| Crystal | Symmetry | Method | Remark | Result | measured |
|---|---|---|---|---|---|
| Cu3Au-type MnZn3 | - | LDA+SOC | not the ground state | density of states within about 0.2 eV of the Fermi energy 0.608 states/eV per atom; maximum atom-resolved spin moment 2.493 μ_B; maximum on-site orbital magnetic moment (absolute value) 0.012 μ_B | MnZn3 (α): ordered moment 2.5 μB (for Mn, neutron diffraction) |
| ZrTe | P4/nmm, No. 129 | PET-OMAD-S+D3(BJ) (machine-learned potential) | - | V/N 23.3 A^3/atom | ZrTe (P-6m2): volume 23.68 Å³/atom (diffraction) |